{"compound": "trigonal PdNiBi2", "space_group": "P-3m1", "method": "vdW-DF-C09", "average volume per atom [Å3/atom]": 21.0}
{"compound": "trigonal Ga3P2Sb", "space_group": "P3m1", "system": "-1% biaxial strain in the (0001) plane", "method": "PBEsol", "average volume per atom [Å3/atom]": 22.4}
{"compound": "rock-salt NbC", "space_group": "Fm-3m", "method": "WC", "D(E) averaged from about 0.2 eV below to about 0.2 eV above EF [states/eV per atom]": 0.366, "mean magnitude of the group velocity on the Fermi surface [10⁵ m/s]": 8.111, "Hill-averaged shear modulus GH [GPa]": 212.6, "aggregate Young's modulus Y (VRH) [GPa]": 522.4, "second-order elastic constant C11 [GPa]": 708.4, "second-order elastic constant C12 [GPa]": 126.7, "observed": "shear modulus = 182 GPa, Young's modulus = 580 GPa, C11 = 620 GPa (rock salt, single crystal), C12 = 200 GPa (rock salt, single crystal)"}
{"compound": "Ni2HfTiO6", "space_group": "R3", "method": "mBJ", "calculated Eg [eV]": 3.39}
{"compound": "tetragonal RhCoAl2", "space_group": "P4/mmm", "method": "RPBE", "remark": "without LO-TO splitting", "top zone-centre optical mode [cm^-1]": 364}
{"compound": "rhombohedral Pt3Zn3Ge2", "space_group": "R3m", "system": "on the lattice of Pt3Zn3Sn2", "method": "PBEsol", "average nearest-neighbor distance [angstrom]": 2.536, "mean radius of the first coordination shell around the germanium site [angstrom]": 2.901}
{"compound": "hexagonal Mn3Pd", "space_group": "P-6m2", "method": "PET-OMat-S (machine-learned potential)", "second-order elastic constant C44 [GPa]": 69.92, "ν_VRH": -0.220, "vL (polycrystal) [km/s]": 3.894, "shear sound speed (polycrystalline) [km/s]": 2.992, "ΘD (elastic) [K]": 412.8}
{"compound": "rhombohedral Cs2LiCoF6", "space_group": "R-3m", "method": "PBE", "largest on-site spin moment [μB]": 3.093}
{"compound": "Pb3Hg2Te5", "space_group": "C2/m", "system": "-1.2% biaxial strain in the (100) plane", "method": "r2SCAN", "D(E) averaged from about 0.2 eV below to about 0.2 eV above EF [states/eV per atom]": 0.238}
{"compound": "MoO3", "system": "2D form, +0.75% biaxial strain in its plane", "method": "HSE06", "calculated Eg [eV]": 3.01}
{"compound": "BaZnF4", "space_group": "Cmc21", "system": "+1% uniaxial strain along [100]", "method": "r2SCAN", "average volume per atom [Å3/atom]": 14.8, "observed": "unstrained BaZnF4 (Cmc21): volume = 14.72 Å³/atom (113 K, diffraction)"}
{"compound": "cubic perovskite BaZrO3", "method": "RPBE", "calculated direct band gap [eV]": 3.388, "observed": "smallest direct gap = 4.89 eV (cubic perovskite, UV-visible transmittance)"}
{"compound": "Cd2ZnS2Se", "space_group": "P3m1", "system": "+1.2% uniaxial strain along [11-20]", "method": "PBE", "lowest zone-center optical phonon frequency (negative if imaginary) [cm^-1]": 39.73}
{"compound": "monoclinic Ni3Sn3Sb", "space_group": "Cm", "method": "PBEsol", "D(E) averaged from about 0.2 eV below to about 0.2 eV above EF [states/eV per atom]": 0.453}
{"compound": "monoclinic ZrNbSi2", "space_group": "P21/m", "method": "PET-OMat-S (machine-learned potential)", "remark": "without LO-TO splitting", "top zone-centre optical mode [cm^-1]": 417}
{"compound": "tetragonal ordered ZnS0.5Se0.5", "space_group": "P-4m2", "method": "r2SCAN", "calculated direct band gap [eV]": 2.229}
{"compound": "orthorhombic NaSbO3", "space_group": "Cmcm", "method": "vdW-DF2", "electron effective mass m* [mₑ]": 0.48}
{"compound": "orthorhombic ordered Ga0.75Al0.25As", "space_group": "Pmm2", "system": "-2% biaxial strain in the (100) plane", "method": "PBEsol", "unit-cell edge length a [angstrom]": 4.060, "b [angstrom]": 7.864, "length of lattice vector c [angstrom]": 5.543, "D_calc [g cm⁻³]": 5.028, "average nearest-neighbor distance [angstrom]": 2.420, "shortest Ga–X distance (X in the first shell) [angstrom]": 2.418}
{"compound": "SrSn2Si2", "space_group": "P-3m1", "method": "PET-OMat-S (machine-learned potential)", "bulk modulus [GPa]": 42}
{"compound": "cubic AsTe", "space_group": "Fm-3m", "system": "-0.5% biaxial strain in the (001) plane", "method": "SevenNet-l3i5 (machine-learned potential)", "average volume per atom [Å3/atom]": 25.9}
{"compound": "YP", "space_group": "F-43m", "method": "PBE", "heat of formation [eV/atom]": -1.12, "observed": "YP (NaCl type, Fm-3m): formation enthalpy = -73.7 kcal/mol, or -1.6 eV/atom"}
{"compound": "hexagonal ZrWC2", "space_group": "P-6m2", "system": "+2.4% biaxial strain in the (0001) plane", "method": "rev-vdW-DF2", "average volume per atom [Å3/atom]": 12.2}
{"compound": "orthorhombic ZrPbSi2O8", "space_group": "Pmmm", "system": "at 10 GPa", "method": "PBEsol", "calculated direct band gap [eV]": 0.747}
{"compound": "trigonal SrGeTeS6", "space_group": "P-31m", "method": "PBE", "total-energy difference E − E(ordered P312) [meV/atom]": 58.73}
{"compound": "Mg2NbTe2", "space_group": "P63/mmc", "system": "on the lattice of Mg2SbTe2", "method": "PBE+D3(BJ)", "calculated Eg [eV]": 0.00}
{"compound": "rhombohedral V2O3", "space_group": "R-3m", "system": "-1.6% biaxial strain in the (0001) plane", "method": "PBEsol", "average volume per atom [Å3/atom]": 18.4, "observed": "unstrained V2O3 (R-3c): volume = 9.88 Å³/atom (diffraction)"}
{"compound": "Te-I", "system": "+1.6% uniaxial strain along [11-20], other dimensions held", "method": "PET-OMAD-S+D3(BJ) (machine-learned potential)", "remark": "doubtful: it relaxed to a cell whose proportions differ from the given one's by over 8%", "E(ε) − E(0) [meV/atom]": 1.633, "uniaxial stress σ (positive in tension) [GPa]": 1.014}
{"compound": "orthorhombic TiGeO4", "space_group": "Cmmm", "method": "GW (G₀W₀@PBE)", "calculated Eg [eV]": 2.78}
{"compound": "hexagonal WReS4", "space_group": "P-6m2", "system": "at 2 GPa", "method": "rev-vdW-DF2", "average volume per atom [Å3/atom]": 17.1}
{"compound": "tetragonal ordered Hf0.25Zr0.75O2", "space_group": "P-4m2", "method": "PET-OMAD-S (machine-learned potential)", "average volume per atom [Å3/atom]": 11.0}
{"compound": "PdNiGe", "space_group": "P63/mmc", "method": "PBE", "average volume per atom [Å3/atom]": 14.1}
{"compound": "monoclinic Ba3Cd2As4", "space_group": "C2/m", "system": "on the lattice of Ba3Zn2As4", "method": "PBE+SOC", "D(E) averaged from about 0.2 eV below to about 0.2 eV above EF [states/eV per atom]": 0.100}